1. beta-Cu2V2O7 [C2/c]: r2SCAN+U+rVV10 largest atom-resolved magnetic moment 0.72 μB, magnetisation μ0M 0.00 T, E(lowest non-FM order) − E(FM) -7 meV per magnetic atom; vs experiment: Cu2V2O7 (Fdd2): ordered moment = 0.93 μB (for Cu, neutron diffraction)
2. Y6AgBi2 [P-62m]: DFT (r2SCAN) largest atom-resolved magnetic moment 0.47 μB, magnetisation μ0M 0.24 T, spin polarization ratio at the Fermi energy (absolute value) 47 %, E(lowest non-FM order) − E(FM) 17 meV per magnetic atom